First-principles data

Formula & Symmetry & measured & Functional & Volume [Å³/atom] \\
\hline
Cu3Se2 & R3m & Cu3Se2 (P-421m): volume 17.54 Å³/atom (diffraction) & r2SCAN & 17.9 \\
triclinic ZnGa3ON3 & P1, triclinic & - & r2SCAN & 11.6 \\
monoclinic V(PO4)Cl & C2/c, monoclinic & - & r2SCAN+U & 13.7 \\
orthorhombic LaCo5 & Imma, orthorhombic & LaCo5 (P6/mmm): volume 14.96 Å³/atom (diffraction) & r2SCAN & 14.7 \\